{"compound": "trigonal Co1 Ga15 O48 Si16", "space_group": "P31m", "method": "PBE0", "remark": "the magnetic order is undecided", "net magnetic moment [μB per atom]": 0.0}
{"compound": "CaAuBi", "space_group": "F-43m", "method": "r2SCAN", "volume [Å³ per atom]": 27, "measured": "volume 26.80 Å³/atom (diffraction)"}